Relaxed structures from a DFT study of Mn on Zr's site in PbZrO3 (Pbam)

They can include metastable forms and reference structures, such as a clean host or a free molecule. Learned potentials proposed many of the starting structures, and made any amorphous part.

A periodic cell (MnO96Pb32Zr31, charge -3, atomic moments summing to 4.1 μB), relaxed in r2SCAN:
160
Lattice="0 11.8259 -8.2202 0 -11.8259 -8.2202 -11.8314 0 -8.2202" pbc="T T T"
O -8.941 0.016 -22.466
Pb -10.615 1.619 -20.8
O -10.558 -1.834 -20.561
O -10.234 4.066 -20.516
O -5.915 -0.006 -18.864
O -8.845 -0.04 -18.604
Zr -10.427 -7.378 -18.494
Zr -10.297 -1.469 -18.498
Zr -7.479 1.466 -18.502
Zr -10.407 4.464 -18.495
O -9.05 -3.077 -18.435
O -6.104 -2.809 -18.293
O -11.669 -8.988 -18.241
O -5.747 2.818 -18.241
O -11.71 2.869 -18.17
O -8.763 3.018 -18.161
O -10.127 -7.022 -16.46
Pb -7.137 -1.526 -16.483
Pb -4.727 1.525 -16.455
Pb -10.613 1.575 -16.461
Pb -7.685 4.405 -16.455
Pb -10.085 7.445 -16.457
Pb -10.58 -10.247 -16.413
O -7.69 -4.661 -16.43
O -10.643 -1.16 -16.436
O -4.758 -1.135 -16.444
O -7.08 1.091 -16.435
O -1.227 1.154 -16.449
O -10.056 4.805 -16.42
O -7.702 7.058 -16.437
Pb -7.844 -7.43 -16.286
Pb -10.219 -4.568 -16.278
O -11.661 2.85 -14.669
O -5.734 2.825 -14.68
O -8.704 3.069 -14.666
O -11.561 -9.237 -14.567
O -8.638 -8.794 -14.559
O -3.169 -3.11 -14.609
O -6.166 -2.734 -14.604
O -9.061 8.736 -14.617
O -9.153 -3.137 -14.497
O -2.748 3.107 -14.528
Zr -4.502 -7.384 -14.387
Mn -10.768 -7.319 -14.354
O -11.551 -5.39 -14.38
Zr -7.323 -4.438 -14.381
Zr -10.321 -1.451 -14.394
Zr -4.397 -1.491 -14.387
Zr -1.547 1.411 -14.415
Zr -7.453 1.473 -14.383
Zr -4.494 4.442 -14.363
Zr -10.406 4.461 -14.364
Zr -7.341 7.378 -14.392
Zr -10.325 10.339 -14.392
O -5.901 5.925 -14.293
O -5.866 -5.863 -14.24
O -8.862 -0.012 -14.221
O -3.002 -0.005 -14.21
O -8.811 -5.888 -14.056
O -2.954 -5.93 -13.989
O -0.093 -0.104 -14.025
O -5.905 0.032 -13.973
O -11.797 0.064 -13.966
O -8.851 5.895 -14.009
O -2.944 5.924 -14.029
Pb -7.898 -7.452 -12.57
Pb -10.116 -4.49 -12.562
Pb -1.482 4.371 -12.646
Pb -4.788 -10.348 -12.334
O -7.265 -10.052 -12.32
O -4.284 -7.749 -12.32
Pb -1.801 -7.364 -12.317
Pb -4.135 -4.454 -12.345
O -7.456 -4.063 -12.326
O -1.63 -4.079 -12.334
O -4.611 -1.855 -12.328
O -10.551 -1.834 -12.326
Pb -7.092 -1.478 -12.345
Pb -1.167 -1.427 -12.281
Pb -10.657 1.458 -12.3
Pb -4.776 1.466 -12.33
O -1.291 1.843 -12.34
O -7.247 1.87 -12.332
O -10.203 4.062 -12.332
O -4.545 4.136 -12.331
Pb -7.676 4.492 -12.296
Pb -4.134 7.301 -12.301
Pb -10.012 7.432 -12.264
O -7.496 7.717 -12.343
O -4.586 9.963 -12.333
Pb -7.062 10.303 -12.258
O -2.96 -5.915 -10.663
O -5.918 0.01 -10.674
O -8.874 5.908 -10.667
O -8.856 -5.939 -10.583
O -0.061 -0.044 -10.585
O -8.873 -0.003 -10.469
O -3.088 6.036 -10.509
O -0.015 -5.906 -10.446
O -2.973 0.014 -10.441
O -5.948 5.902 -10.399
O -0.022 5.905 -10.422
Zr -1.538 -10.345 -10.279
Zr -4.506 -7.377 -10.279
O -5.852 -5.852 -10.348
Zr -7.372 -4.475 -10.315
Zr -1.434 -4.434 -10.287
Zr -10.294 -1.473 -10.286
Zr -4.394 -1.458 -10.281
Zr -7.462 1.487 -10.267
Zr -1.518 1.493 -10.299
Zr -4.482 4.435 -10.306
Zr -1.424 7.366 -10.289
Zr -4.362 10.365 -10.285
Zr -7.365 7.372 -10.245
O -2.773 -8.719 -10.04
O -3.158 -3.092 -10.032
O -9.011 -3.034 -9.973
O -6.103 -2.82 -9.997
O -0.192 -2.835 -10.041
O -5.748 2.808 -10.007
O -8.722 3.079 -10.004
O -3.101 8.795 -10.015
O -0.183 8.994 -10.005
O -2.879 3.005 -9.9
Pb -4.226 -4.396 -8.263
Pb -7.15 -1.581 -8.26
Pb -1.242 -1.454 -8.287
Pb -4.666 1.566 -8.263
Pb -4.152 7.357 -8.315
Pb -1.746 -7.415 -8.21
O -4.105 -7.074 -8.219
O -1.782 -4.806 -8.236
O -10.662 -1.126 -8.229
O -4.733 -1.117 -8.229
O -7.114 1.114 -8.228
O -1.197 1.12 -8.211
Pb -1.746 4.352 -8.243
O -4.167 4.784 -8.195
O -1.777 7.062 -8.216
Pb -1.208 10.26 -8.232
O -3.169 -3.068 -6.48
O -0.17 8.954 -6.474
O -6.097 -2.829 -6.446
O -0.319 -2.643 -6.367
O -5.709 2.794 -6.368
O -2.775 3.091 -6.418
Zr -1.475 -4.365 -6.189
Zr -4.394 -1.459 -6.174
Zr -7.436 1.406 -6.185
Zr -1.53 1.481 -6.161
Zr -1.432 7.372 -6.161
O -2.933 -0.015 -6.004
O -0.014 5.903 -6.004
O -5.91 -0.025 -5.759
O -1.648 -4.094 -4.112
Pb -1.167 -1.45 -4.146
O -1.329 1.862 -4.112
O -0.01 0.012 -2.444
O -2.979 0.033 -2.225

A periodic cell (MnO96Pb32Zr31, charge -2, atomic moments summing to 4.8 μB), relaxed in r2SCAN:
160
Lattice="0 11.8259 -8.2202 0 -11.8259 -8.2202 -11.8314 0 -8.2202" pbc="T T T"
O -8.913 0.019 -22.498
Pb -10.657 1.67 -20.778
O -10.518 -1.842 -20.574
O -10.196 4.053 -20.526
O -5.903 0.001 -18.893
O -8.827 -0.054 -18.62
Zr -10.419 -7.383 -18.521
Zr -10.296 -1.462 -18.525
Zr -7.464 1.468 -18.522
Zr -10.414 4.443 -18.518
O -11.659 -8.999 -18.273
O -9.095 -3.129 -18.297
O -6.13 -2.804 -18.29
O -5.734 2.815 -18.267
O -11.681 2.838 -18.228
O -8.723 3.052 -18.205
O -10.044 -7.035 -16.524
O -7.699 -4.76 -16.471
Pb -7.149 -1.53 -16.474
O -10.652 -1.141 -16.457
O -4.74 -1.135 -16.468
O -7.078 1.116 -16.46
O -1.198 1.153 -16.469
Pb -10.614 1.526 -16.474
Pb -4.709 1.517 -16.478
Pb -7.666 4.386 -16.469
O -10.046 4.792 -16.452
O -7.698 7.042 -16.461
Pb -10.077 7.454 -16.482
Pb -10.619 -10.233 -16.41
Pb -7.754 -7.439 -16.397
Pb -10.087 -4.458 -16.437
O -9.051 -3.078 -14.652
O -3.15 -3.099 -14.655
O -6.105 -2.806 -14.672
O -11.633 2.815 -14.664
O -5.717 2.808 -14.669
O -8.675 3.091 -14.67
O -9.062 8.738 -14.665
O -11.607 -9.156 -14.561
O -8.614 -8.739 -14.594
O -2.749 3.12 -14.64
Mn -10.484 -7.358 -14.453
Zr -4.495 -7.386 -14.418
Zr -7.335 -4.442 -14.394
Zr -10.296 -1.479 -14.402
Zr -4.394 -1.472 -14.406
Zr -7.449 1.46 -14.407
Zr -1.551 1.467 -14.414
Zr -10.41 4.448 -14.406
Zr -4.498 4.44 -14.399
Zr -7.346 7.377 -14.414
Zr -10.31 10.357 -14.406
O -5.908 -5.913 -14.289
O -8.885 0.011 -14.256
O -5.916 5.912 -14.274
O -2.992 0.004 -14.246
O -0.08 -0.092 -14.069
O -8.871 -5.857 -14.036
O -2.967 -5.918 -14.027
O -5.926 -0.009 -14.022
O -8.875 5.914 -14.018
O -2.968 5.915 -14.006
Pb -7.847 -7.448 -12.545
Pb -10.151 -4.616 -12.484
Pb -4.769 -10.353 -12.372
O -4.282 -7.747 -12.352
Pb -1.807 -7.375 -12.359
O -7.467 -4.056 -12.355
O -1.636 -4.081 -12.36
O -4.601 -1.858 -12.352
O -10.522 -1.828 -12.351
Pb -10.666 1.453 -12.355
O -7.241 1.838 -12.362
O -1.326 1.806 -12.351
O -10.185 4.055 -12.369
O -4.326 4.063 -12.364
Pb -1.694 4.535 -12.449
Pb -4.125 7.379 -12.35
O -7.538 7.762 -12.359
O -4.593 9.976 -12.353
O -7.258 -10.033 -12.348
Pb -4.12 -4.45 -12.349
Pb -7.09 -1.48 -12.345
Pb -1.154 -1.408 -12.333
Pb -4.757 1.468 -12.341
Pb -7.725 4.442 -12.348
Pb -10.035 7.39 -12.333
Pb -7.069 10.353 -12.322
O -8.917 -5.876 -10.664
O -2.955 -5.923 -10.681
O -5.923 -0.013 -10.689
O -8.869 5.912 -10.718
O -2.945 5.893 -10.706
O -0.052 -0.062 -10.604
O -0.002 -5.906 -10.481
O -8.87 -0.003 -10.481
O -2.983 0.012 -10.451
O -5.901 5.924 -10.458
O -0.026 5.907 -10.496
O -5.884 -5.88 -10.394
Zr -1.535 -10.359 -10.304
Zr -4.508 -7.378 -10.304
Zr -7.368 -4.467 -10.337
Zr -1.425 -4.441 -10.307
Zr -10.291 -1.472 -10.307
Zr -4.389 -1.469 -10.301
Zr -7.457 1.47 -10.306
Zr -1.52 1.469 -10.313
Zr -4.481 4.438 -10.326
Zr -7.344 7.369 -10.301
Zr -1.435 7.39 -10.299
Zr -4.38 10.36 -10.301
O -2.769 -8.728 -10.052
O -3.157 -3.103 -10.059
O -5.708 2.792 -10.086
O -8.686 3.088 -10.082
O -9.013 -3.033 -9.983
O -6.11 -2.822 -10.032
O -0.184 -2.845 -10.036
O -2.801 3.058 -10.006
O -3.173 8.713 -10.046
O -0.191 9.006 -10.044
Pb -1.744 -7.433 -8.255
Pb -4.197 -4.394 -8.259
Pb -7.15 -1.572 -8.273
Pb -1.197 -1.497 -8.28
O -7.088 1.142 -8.257
Pb -4.677 1.532 -8.278
Pb -1.744 4.362 -8.266
O -4.117 -7.053 -8.241
O -1.782 -4.802 -8.248
O -10.658 -1.123 -8.247
O -4.733 -1.124 -8.248
O -1.191 1.128 -8.234
O -4.139 4.777 -8.25
O -1.795 7.036 -8.248
Pb -4.185 7.426 -8.229
Pb -1.191 10.314 -8.22
O -6.108 -2.829 -6.456
O -0.165 8.958 -6.475
O -3.183 -3.099 -6.446
O -0.204 -2.789 -6.422
O -5.68 2.774 -6.395
O -2.753 3.102 -6.439
Zr -1.428 -4.427 -6.194
Zr -4.39 -1.47 -6.196
Zr -7.439 1.434 -6.207
Zr -1.533 1.464 -6.188
Zr -1.425 7.374 -6.188
O -2.967 0.005 -6.029
O -0.017 5.894 -6.024
O -0.049 -5.836 -5.885
O -5.92 -0.022 -5.788
O 0 0.011 -5.8
O -1.671 -4.042 -4.123
Pb -1.155 -1.463 -4.14
O -1.332 1.847 -4.135
O -0.006 0.005 -2.466
O -2.955 -0.007 -2.234

A periodic cell (MnO96Pb32Zr31, atomic moments summing to 2.9 μB), relaxed in r2SCAN:
160
Lattice="0 11.8259 -8.2202 0 -11.8259 -8.2202 -11.8314 0 -8.2202" pbc="T T T"
O -8.878 0.019 -22.416
O -11.812 0.07 -22.227
O -10.301 4.21 -20.66
Pb -10.686 1.603 -20.62
O -10.524 -1.843 -20.541
O -5.922 0.017 -18.873
O -8.85 -0.012 -18.622
Zr -10.419 -7.37 -18.457
Zr -10.297 -1.449 -18.479
Zr -7.461 1.482 -18.491
Zr -10.418 4.461 -18.514
O -11.639 -9.007 -18.254
O -11.651 2.836 -18.275
O -8.707 3.113 -18.323
O -9.084 -3.093 -18.24
O -6.129 -2.796 -18.234
O -5.728 2.825 -18.231
O -7.697 -4.781 -16.425
Pb -10.102 -4.438 -16.374
Pb -7.148 -1.509 -16.434
O -10.657 -1.11 -16.422
O -4.756 -1.131 -16.424
O -7.113 1.165 -16.43
Pb -10.632 1.545 -16.439
Pb -4.715 1.549 -16.437
Pb -7.688 4.403 -16.445
O -10.085 4.747 -16.45
O -7.708 7.034 -16.429
Pb -10.094 7.463 -16.435
Pb -10.603 -10.121 -16.338
Pb -7.747 -7.395 -16.328
O -10.154 -7.166 -16.298
O -11.558 -8.842 -14.555
O -9.065 -3.097 -14.636
O -3.157 -3.07 -14.621
O -6.11 -2.836 -14.618
O -0.205 -2.79 -14.619
O -11.642 2.814 -14.599
O -5.72 2.818 -14.613
O -8.689 3.115 -14.598
O -2.742 3.127 -14.58
O -9.061 8.756 -14.623
O -8.801 -8.679 -14.489
Zr -7.47 -10.344 -14.361
Mn -10.364 -7.366 -14.359
Zr -4.509 -7.359 -14.37
Zr -7.347 -4.416 -14.375
Zr -10.296 -1.466 -14.36
Zr -4.391 -1.453 -14.367
Zr -7.463 1.481 -14.366
Zr -1.561 1.467 -14.363
Zr -4.494 4.449 -14.37
Zr -10.424 4.458 -14.367
Zr -7.348 7.381 -14.371
Zr -10.3 10.381 -14.377
O -11.743 -6.03 -14.263
O -5.973 -5.932 -14.228
O -8.881 0.007 -14.211
O -2.973 0.035 -14.227
O -5.915 5.921 -14.224
O -8.996 -5.975 -14.11
O -2.986 -5.885 -13.993
O -5.941 -0.001 -13.981
O -8.888 5.919 -14.003
O -2.936 5.913 -14.014
Pb -7.79 -7.402 -12.416
Pb -10.09 -4.549 -12.375
Pb -1.734 4.428 -12.366
Pb -4.763 -10.347 -12.322
O -7.229 -9.966 -12.321
O -4.296 -7.739 -12.32
Pb -1.82 -7.384 -12.304
Pb -4.124 -4.437 -12.302
O -7.606 -4.136 -12.339
O -1.635 -4.059 -12.315
O -10.524 -1.852 -12.317
O -4.593 -1.82 -12.317
Pb -1.137 -1.454 -12.289
Pb -7.08 -1.437 -12.283
Pb -10.695 1.484 -12.303
Pb -4.779 1.501 -12.291
O -7.252 1.865 -12.312
O -1.33 1.869 -12.321
O -10.234 4.11 -12.294
O -4.295 4.089 -12.319
Pb -7.735 4.46 -12.302
Pb -10.038 7.409 -12.294
Pb -4.081 7.383 -12.328
O -7.575 7.734 -12.314
O -4.607 10.011 -12.321
Pb -7.078 10.373 -12.325
O -2.973 -5.892 -10.655
O -8.907 -5.898 -10.636
O -5.935 0.008 -10.626
O -0.003 0.011 -10.645
O -8.894 5.912 -10.573
O -2.961 5.923 -10.633
O -8.87 0.005 -10.457
O -5.918 -5.895 -10.392
O -0.012 -5.907 -10.386
O -2.963 0.004 -10.419
O -5.919 5.932 -10.424
O -0.002 5.931 -10.402
Zr -1.539 -10.346 -10.255
Zr -4.499 -7.366 -10.256
Zr -7.359 -4.448 -10.278
Zr -1.429 -4.437 -10.264
Zr -10.291 -1.454 -10.262
Zr -4.382 -1.461 -10.261
Zr -7.473 1.496 -10.254
Zr -1.535 1.467 -10.264
Zr -4.495 4.464 -10.273
Zr -7.347 7.392 -10.256
Zr -1.429 7.379 -10.26
Zr -4.389 10.372 -10.262
O -3.164 8.735 -10.054
O -2.763 -8.711 -10.044
O -9.06 -3.071 -9.982
O -3.161 -3.095 -10.006
O -6.132 -2.807 -10.047
O -0.212 -2.798 -10.018
O -5.723 2.817 -10.034
O -8.708 3.111 -10.005
O -2.786 3.085 -9.996
O -0.207 9.021 -10.011
O -1.165 -10.585 -8.182
Pb -1.684 -7.451 -8.176
O -4.133 -7.058 -8.204
O -1.767 -4.787 -8.203
Pb -4.153 -4.39 -8.178
Pb -7.129 -1.531 -8.211
Pb -1.206 -1.547 -8.182
O -10.648 -1.137 -8.208
O -4.743 -1.147 -8.205
O -7.143 1.184 -8.197
O -1.174 1.162 -8.207
Pb -4.726 1.557 -8.203
Pb -1.761 4.379 -8.212
O -4.145 4.792 -8.206
O -1.792 7.071 -8.205
Pb -4.175 7.45 -8.212
Pb -1.19 10.31 -8.218
O -3.102 -3.092 -6.376
O -0.146 -2.879 -6.433
O -6.104 -2.82 -6.396
O -5.775 2.856 -6.403
O -2.791 3.095 -6.401
Zr -1.348 -4.523 -6.155
Zr -4.368 -1.478 -6.151
Zr -1.547 1.469 -6.147
Zr -1.432 7.398 -6.148
O -2.983 0.018 -6.01
O -0.013 5.927 -6.01
O -5.945 0.022 -5.789
O -0.027 -0.025 -5.774
O -1.574 -4.12 -4.113
Pb -1.147 -1.484 -4.076
O -1.337 1.846 -4.095
O -0.024 -0.007 -2.434
O -2.969 0.015 -2.163

A periodic cell (MnO96Pb32Zr31, charge +2, atomic moments summing to 1.1 μB), relaxed in r2SCAN:
160
Lattice="0 11.8259 -8.2202 0 -11.8259 -8.2202 -11.8314 0 -8.2202" pbc="T T T"
O -8.859 0.008 -22.41
O -11.763 0.114 -22.241
Pb -10.678 1.553 -20.579
O -10.492 -1.859 -20.525
O -11.767 0.048 -18.869
O -5.889 0.028 -18.876
O -11.766 -5.864 -18.581
O -8.79 -0.084 -18.618
O -11.778 5.959 -18.637
Zr -10.374 -7.374 -18.519
Zr -10.305 -1.446 -18.46
Zr -7.442 1.472 -18.495
Zr -10.403 4.447 -18.53
O -6.161 -2.78 -18.252
O -11.656 2.849 -18.279
O -8.715 3.078 -18.32
O -5.731 2.837 -18.218
O -11.64 -8.965 -18.146
O -9.174 -3.201 -18.144
Pb -10.62 1.545 -16.451
Pb -7.675 4.39 -16.463
O -10.072 4.745 -16.461
Pb -10.604 -10.17 -16.367
Pb -7.649 -7.429 -16.354
O -7.681 -4.829 -16.417
Pb -7.145 -1.499 -16.442
O -10.666 -1.092 -16.426
O -4.755 -1.139 -16.424
O -7.099 1.149 -16.428
O -1.156 1.211 -16.391
Pb -4.707 1.537 -16.439
O -7.693 7.033 -16.427
Pb -10.082 7.453 -16.437
O -10.065 -6.929 -16.276
Pb -9.993 -4.513 -16.345
O -11.525 -8.703 -14.723
O -9.09 -3.149 -14.697
O -3.145 -3.079 -14.619
O -6.104 -2.847 -14.622
O -0.201 -2.777 -14.593
O -11.619 2.8 -14.596
O -5.703 2.811 -14.601
O -8.659 3.121 -14.592
O -2.71 3.118 -14.588
O -9.052 8.743 -14.607
O -8.784 -8.648 -14.547
Zr -7.472 -10.342 -14.365
Zr -4.482 -7.372 -14.365
Mn -10.334 -7.298 -14.369
Zr -10.31 -1.469 -14.373
Zr -4.407 -1.487 -14.359
Zr -1.581 1.404 -14.357
Zr -7.451 1.465 -14.365
Zr -4.477 4.449 -14.368
Zr -10.413 4.453 -14.385
Zr -7.337 7.392 -14.373
Zr -10.29 10.376 -14.369
O -11.667 -5.979 -14.267
Zr -7.309 -4.437 -14.348
O -5.957 -5.951 -14.215
O -8.881 -0.006 -14.215
O -2.984 0.015 -14.215
O -11.827 5.923 -14.234
O -5.926 5.895 -14.183
O -8.964 -5.961 -14.039
O -2.961 -5.895 -13.987
O -5.934 -0.003 -13.967
O -8.867 5.902 -14
O -2.911 5.905 -14.01
O -10.296 -7.65 -12.471
Pb -4.751 -10.367 -12.354
Pb -7.773 -7.409 -12.417
Pb -10.669 1.442 -12.352
Pb -1.727 4.42 -12.376
Pb -7.663 4.482 -12.415
O -7.231 -9.982 -12.326
O -4.26 -7.755 -12.311
Pb -1.8 -7.395 -12.321
Pb -10.079 -4.526 -12.319
Pb -4.107 -4.444 -12.273
O -7.585 -4.112 -12.335
O -1.612 -4.053 -12.309
O -10.507 -1.859 -12.328
O -4.581 -1.83 -12.307
Pb -4.78 1.477 -12.3
O -7.263 1.859 -12.303
O -1.289 1.885 -12.336
O -10.23 4.088 -12.302
O -4.258 4.08 -12.319
Pb -10.035 7.412 -12.306
Pb -4.073 7.376 -12.302
O -7.587 7.745 -12.3
O -4.584 10.008 -12.32
Pb -7.068 10.386 -12.322
Pb -1.138 -1.548 -12.249
Pb -7.087 -1.426 -12.233
O -8.863 -5.931 -10.655
O -2.934 -5.905 -10.663
O -11.815 0.015 -10.648
O -5.911 0.019 -10.616
O -8.819 5.854 -10.593
O -2.916 5.902 -10.638
O -5.868 -5.875 -10.386
O -8.835 -0.024 -10.449
O -2.912 -0.036 -10.423
O -5.849 5.968 -10.436
Zr -1.52 -10.355 -10.251
Zr -7.335 -4.452 -10.274
Zr -10.278 -1.463 -10.26
Zr -4.367 -1.473 -10.256
Zr -1.525 1.465 -10.269
Zr -4.468 4.444 -10.274
Zr -7.312 7.356 -10.266
Zr -1.41 7.367 -10.262
Zr -4.382 10.368 -10.261
Zr -4.475 -7.376 -10.25
Zr -1.408 -4.461 -10.249
Zr -7.469 1.502 -10.247
O -0.262 -2.746 -10.058
O -3.169 8.714 -10.065
O -2.742 -8.716 -9.998
O -9.071 -3.107 -10.01
O -3.168 -3.123 -10.003
O -6.137 -2.794 -10.048
O -5.751 2.848 -10.017
O -2.783 3.067 -10.001
O -0.218 9.045 -10.032
O -8.77 3.055 -9.871
O -4.108 -7.051 -8.196
O -1.752 -4.828 -8.206
Pb -4.149 -4.408 -8.182
Pb -7.112 -1.513 -8.196
Pb -1.232 -1.54 -8.182
O -10.631 -1.152 -8.206
O -4.728 -1.151 -8.201
O -7.123 1.165 -8.191
O -1.168 1.162 -8.211
Pb -4.719 1.536 -8.197
Pb -1.744 4.365 -8.218
O -4.131 4.79 -8.204
O -1.768 7.084 -8.206
Pb -4.154 7.442 -8.213
Pb -1.195 10.285 -8.216
Pb -1.657 -7.498 -8.15
O -0.135 -2.877 -6.465
O -3.063 -3.093 -6.386
O -6.077 -2.836 -6.389
O -5.754 2.846 -6.396
O -2.763 3.096 -6.396
Zr -1.352 -4.496 -6.158
Zr -4.351 -1.49 -6.145
Zr -1.535 1.464 -6.145
Zr -1.421 7.39 -6.147
O -2.974 0.02 -6.007
O -5.929 0.016 -5.8
O -0.011 -0.029 -5.766
O -1.547 -4.108 -4.115
O -1.317 1.851 -4.084
Pb -1.147 -1.499 -4.036
O -2.935 -0.002 -2.151

A periodic cell (MnO48Pb16Zr15, charge +3, net moment 2 μB), relaxed in HSE06 with forces of up to 0.13 eV/Å left:
80
Lattice="-5.9157 0 8.2202 5.9157 0 8.2202 0 11.8259 0" pbc="T T T"
O 0.091 3.333 1.589
O -0.156 8.982 1.779
Mn 1.421 4.554 1.982
O 0.249 5.968 2.043
Zr -1.364 7.384 2.086
O 0.09 0.141 2.279
O 1.359 4.169 3.911
Pb 1.84 7.359 4.013
O -1.312 1.812 4.103
Pb -1.749 4.344 4.099
O -1.524 7.582 4.098
O 1.31 10.053 4.107
Pb 1.125 1.355 4.164
Pb -1.11 10.221 4.331
O 3.197 5.601 5.494
O 0.057 0.031 5.86
O 2.962 2.933 5.923
O -2.821 5.803 5.942
O 3.062 11.742 5.99
O -2.907 11.754 5.966
O 0.193 6.018 6.135
Zr -1.577 1.459 6.16
Zr 4.404 1.486 6.209
Zr 1.395 4.404 6.188
Zr -1.375 7.295 6.2
O -3.189 8.677 6.199
Zr 1.615 10.329 6.176
Zr -4.373 10.373 6.151
O -0.253 9.059 6.308
O 0.097 2.897 6.408
O -2.875 3.006 6.446
O 2.737 8.593 6.355
O -1.232 1.177 8.225
O 4.644 1.276 8.22
Pb 1.155 1.572 8.185
O 1.933 4.604 8.159
O 4.184 6.905 8.161
O -1.777 7.121 8.239
Pb 1.797 7.41 8.249
Pb -1.153 10.241 8.184
Pb 4.779 10.228 8.21
O -4.689 10.587 8.183
O 1.2 10.579 8.221
Pb -4.776 1.752 8.302
Pb -1.829 4.411 8.275
Pb -4.206 7.4 8.252
O -4.134 4.794 8.36
Pb 4.241 4.503 8.701
O 0.179 2.853 9.941
O 2.854 8.697 10.025
O -0.162 8.972 10.022
O 3.142 3.018 10.124
Zr -1.519 1.397 10.227
O -2.959 3.084 10.214
O -3.176 8.643 10.151
Zr 4.3 1.322 10.305
Zr 1.395 4.422 10.313
O 0.064 5.912 10.293
Zr -1.356 7.37 10.282
Zr 1.544 10.271 10.283
Zr -4.353 10.351 10.266
O 3.203 5.697 10.418
O -2.895 11.777 10.458
O 2.906 11.79 10.45
O -0.008 0.063 10.678
O -2.881 5.657 10.703
Pb -2.375 4.059 12.197
Pb 1.186 1.441 12.281
O -1.246 2.213 12.256
O 1.628 4.177 12.343
O -1.574 7.701 12.3
O 1.284 9.945 12.309
Pb -1.176 10.289 12.38
Pb 1.812 7.444 12.566
O 0.012 0.099 13.914
O 0.244 6.098 14.261
Zr -1.377 7.297 14.312
Zr 1.431 4.447 14.382
O -0.256 9.018 14.556
O 0.114 2.925 14.721

A periodic cell (MnO48Pb16Zr15, charge +2, net moment 1 μB), relaxed in HSE06 with forces of up to 0.15 eV/Å left:
80
Lattice="-5.9157 0 8.2202 5.9157 0 8.2202 0 11.8259 0" pbc="T T T"
O 0.378 3.221 1.778
O -0.236 9.024 1.867
Zr -1.306 7.267 2.045
O 0.216 5.905 2.199
O 0.04 0.158 2.325
Pb -1.75 4.302 3.953
O 1.64 4.272 3.967
O -1.372 1.833 4.095
Pb 1.793 7.216 4.107
O -1.61 7.703 4.106
O 1.275 10.096 4.089
Pb 1.083 1.378 4.179
Pb -1.13 10.15 4.175
O 2.971 5.928 5.846
O -0.004 0.064 5.854
O -2.911 5.888 5.905
O 2.91 0.013 6.046
O 0.096 5.964 6.013
Zr -1.6 1.432 6.15
Zr 1.43 4.424 6.121
O -2.985 11.782 6.091
Zr 4.345 1.422 6.154
Zr -1.382 7.283 6.152
Zr -4.43 10.331 6.186
Zr 1.524 10.33 6.169
O 0.145 2.855 6.323
O 3.151 3.118 6.252
O -0.288 9.06 6.288
O 2.77 8.757 6.424
O -2.86 3.045 6.521
O -3.229 8.655 6.492
Pb -4.768 1.497 8.111
Pb 4.182 4.233 8.141
O -1.245 1.25 8.227
O 4.656 1.391 8.245
Pb 1.083 1.521 8.178
Pb -1.759 4.285 8.247
O 1.785 4.619 8.185
O -1.706 7.076 8.231
O 4.227 7.131 8.231
Pb -3.963 7.308 8.238
Pb 1.866 7.418 8.225
Pb 4.664 10.122 8.213
Pb -1.234 10.249 8.2
O 1.122 10.598 8.218
O -4.806 10.678 8.214
O -4.11 4.965 8.377
O -3.227 8.671 9.933
O 0.164 2.842 10.083
O -2.887 3.192 10.093
O 2.762 8.723 10.077
O -0.256 9.012 10.093
O 3.251 3.136 10.153
Zr 1.443 4.42 10.245
Zr -4.425 10.364 10.247
Zr 4.264 1.319 10.287
Zr -1.602 1.433 10.283
Mn -4.297 4.59 10.309
Zr -1.361 7.324 10.303
Zr 1.48 10.286 10.271
O 0.081 5.938 10.398
O -2.972 11.793 10.379
O 2.851 11.821 10.395
O -0.056 0.03 10.617
O -2.969 5.889 10.593
O 3.017 5.914 10.576
Pb 1.062 1.426 12.268
O -1.367 1.824 12.323
O 1.67 4.143 12.329
Pb -1.834 4.308 12.33
Pb 1.883 7.327 12.259
O -1.635 7.713 12.313
O 1.273 10.01 12.341
Pb -1.159 10.262 12.344
O -0.005 0.05 14.072
Zr 1.458 4.444 14.327
O 0.062 5.939 14.288
Zr -1.393 7.322 14.359
O 0.164 2.881 14.627
O -0.259 9.039 14.584

A periodic cell (MnO48Pb16Zr15, charge +1, net moment 2 μB), relaxed in HSE06 with forces of up to 0.13 eV/Å left:
80
Lattice="-5.9157 0 8.2202 5.9157 0 8.2202 0 11.8259 0" pbc="T T T"
O -0.168 8.969 1.816
O 0.33 3.147 1.852
O 0.181 5.874 2.133
Zr -1.325 7.26 2.056
O 0.051 0.139 2.341
Pb -1.793 4.324 3.982
O 1.613 4.304 3.972
O -1.357 1.831 4.099
Pb 1.813 7.268 4.08
O -1.582 7.641 4.093
O 1.277 10.061 4.115
Pb 1.101 1.395 4.208
Pb -1.12 10.171 4.264
O -0.005 0.034 5.825
O -2.945 5.9 5.93
O 2.949 5.926 5.873
O 2.918 0.032 6.016
Zr 1.411 4.454 6.101
O 0.047 5.941 6.058
O -2.978 11.823 6.07
Zr 4.363 1.45 6.167
Zr -1.584 1.46 6.153
O 3.15 3.117 6.237
Zr -1.413 7.314 6.191
O -3.153 8.729 6.216
Zr -4.389 10.344 6.171
Zr 1.557 10.346 6.181
O 0.184 2.822 6.302
O -0.248 9.055 6.308
O 2.798 8.767 6.432
O -2.819 3.063 6.454
Pb -4.748 1.531 8.146
O -1.226 1.266 8.23
O 4.702 1.359 8.243
Pb 1.108 1.621 8.212
Pb 4.107 4.302 8.192
O 1.765 4.579 8.191
O 4.202 7.106 8.223
O -1.763 7.153 8.225
Pb 1.864 7.443 8.247
Pb 4.745 10.127 8.221
Pb -1.19 10.264 8.229
O 1.149 10.619 8.219
O -4.729 10.652 8.211
Pb -1.831 4.362 8.258
Pb -4.153 7.312 8.315
O -4.151 4.753 8.357
O -0.189 8.986 10.044
O 0.176 2.834 10.106
O 3.235 3.109 10.146
O -3.143 8.74 10.097
O 2.802 8.751 10.054
O -2.891 3.174 10.153
Zr 4.299 1.339 10.298
Zr -1.59 1.445 10.286
Zr 1.415 4.481 10.277
Mn -4.325 4.555 10.279
O -0.001 5.903 10.348
Zr -1.395 7.388 10.28
Zr -4.387 10.347 10.281
Zr 1.524 10.313 10.27
O 2.877 0.013 10.396
O -2.966 11.82 10.408
O -3.032 5.892 10.505
O 3.022 5.872 10.511
O -0.075 0.007 10.615
Pb 1.077 1.502 12.281
O -1.34 1.828 12.322
O 1.653 4.15 12.344
Pb -1.874 4.323 12.299
O -1.646 7.64 12.315
O 1.269 10.012 12.313
Pb -1.138 10.363 12.34
Pb 1.894 7.458 12.429
O -0.027 0.009 14.032
O 0.042 5.923 14.307
Zr 1.437 4.447 14.383
Zr -1.403 7.33 14.359
O 0.2 2.82 14.589
O -0.2 8.996 14.597
